Computed values

Within r2SCAN+D3(BJ), ZrHf2SeS5 in Cm is found to have a hole mass (harmonic mean over directions) of 0.761 m_e, a shear modulus (Hill average) of 26.08 GPa, a Young's modulus (Hill average) of 63.59 GPa, an energy of mixing from ZrHf2Se6 and ZrHf2S6 in the P-31m structure of 1.380 meV/atom and a Poisson's ratio (Hill average) of 0.219.
CsZnAs in C2/m was studied in r2SCAN (remark: doubtful), where its hole mass (harmonic mean over directions) equals 0.327 m_e.
Within PBEsol, ordered Cd0.8Zn0.2S0.8Te0.2 in C2 is found to have a hole mass (harmonic mean over directions) of 0.513 m_e.
Within TASK, Al3AsSb2 in I-4m2 is found to have a hole mass (harmonic mean over directions) of 0.256 m_e.
ordered Zn2Si0.5Ge0.5O4 in I-4 was studied in WC, where its hole mass (harmonic mean over directions) equals 3.184 m_e.
Within r2SCAN+rVV10, a 2D sheet of Pb5S2I6 in C2/m (1-layer) is found to have a hole mass (harmonic mean over directions) of 1.758 m_e.
Within PBEsol, SrCaMgPBi in Cmc2_1 is found to have a hole mass (harmonic mean over directions) of 0.290 m_e.
Within HSE06, ordered Mg2TiSi0.5Ge0.5N4 in Pm is found to have a hole mass (harmonic mean over directions) of 1.486 m_e and an energy of mixing from Mg2TiSiN4 and Mg2TiGeN4 in the Pmn21 structure of 2.093 meV/atom.
Within rev-vdW-DF2, HgSe (mercury(II) selenide) in Pnma is found to have a hole mass (harmonic mean over directions) of 0.575 m_e, a shear modulus (Hill average) of 8.97 GPa, a Young's modulus (Hill average) of 23.41 GPa and a Poisson's ratio (Hill average) of 0.304. Measurements on HgSe (F-43m) find a shear modulus of 14.8 GPa (isotropic average of measured elastic constants) and a Poisson's ratio of 0.361 (isotropic average of measured elastic constants). Measurements on HgSe (zinc blende, F-43m) find a hole mass of 0.78 m_e (single value).
ordered SrSnSe1.5S0.5 in Cm was studied in AM05, where its hole mass (harmonic mean over directions) equals 0.142 m_e.
Within r2SCAN+rVV10, AlCl3 (aluminium trichloride) in R-3 (remark: doubtful) is found to have a hole mass (harmonic mean over directions) of 3.105 m_e.
Within HSE06, InAl2PSb2 in Imm2 is found to have a hole mass (harmonic mean over directions) of 0.198 m_e, a shear modulus (Hill average) of 33.87 GPa, a Young's modulus (Hill average) of 85.63 GPa, a Poisson's ratio (Hill average) of 0.264, a longitudinal speed of sound in a polycrystal of 4.894 km/s and a transverse speed of sound in a polycrystal of 2.771 km/s.
CsKH2Br4 in I422 was studied in HSE12s (remark: doubtful), where its hole mass (harmonic mean over directions) equals 1.273 m_e.
ZnGeO3 in Ibam was studied in PBEsol, where its hole mass (harmonic mean over directions) equals 1.450 m_e.
ordered Al0.8In0.2P0.4Sb0.6 in Imm2 was studied in PBEsol, where its hole mass (harmonic mean over directions) equals 0.193 m_e and its energy of mixing from In5P2Sb3 and Al5P2Sb3 in the Imm2 structure equals 12.22 meV/atom.
Sr3SeTeS in C2/m was studied in HSE06, where its hole mass (harmonic mean over directions) equals 0.425 m_e and its energy of mixing from Sr3SeTe2 and Sr3SeS2 in the P-3m1 structure equals 39.27 meV/atom.
Sr8N4O in F-43m was studied in PBEsol, where its hole mass (harmonic mean over directions) equals 0.546 m_e, its shear modulus (Hill average) equals 18.12 GPa, its Young's modulus (Hill average) equals 47.96 GPa, its elastic constant C11 equals 57.88 GPa and its elastic constant C12 equals 39.09 GPa.
Within PBEsol, Ga2BAs2Sb in Imm2 is found to have a hole mass (harmonic mean over directions) of 0.119 m_e, a shear modulus (Hill average) of 52.79 GPa, a Young's modulus (Hill average) of 129.3 GPa, a Poisson's ratio (Hill average) of 0.225 and a Vickers hardness (empirical estimate) of 7.971 GPa.
Within HISS, CsKAgSb in Ama2 (remark: doubtful) is found to have a hole mass (harmonic mean over directions) of 1.622 m_e.
KIrS2 in R-3m was studied in r2SCAN, where its hole mass (harmonic mean over directions) equals 0.897 m_e.
Within optB88-vdW, ordered In0.4Al0.6P in R3m is found to have a hole mass (harmonic mean over directions) of 0.305 m_e.
Within PBEsol, ordered GaP0.8As0.2 in I-4m2 is found to have a hole mass (harmonic mean over directions) of 0.184 m_e, a shear modulus (Hill average) of 51.06 GPa, a Young's modulus (Hill average) of 126.6 GPa, an elastic constant C11 of 157.7 GPa and an elastic constant C12 of 27.95 GPa.
Within r2SCAN+rVV10, In4AlAs5 in I-4 is found to have a hole mass (harmonic mean over directions) of 0.102 m_e.
Within r2SCAN+D3(BJ), Li2H6SO3 in Amm2 (remark: doubtful) is found to have a hole mass (harmonic mean over directions) of 1.294 m_e.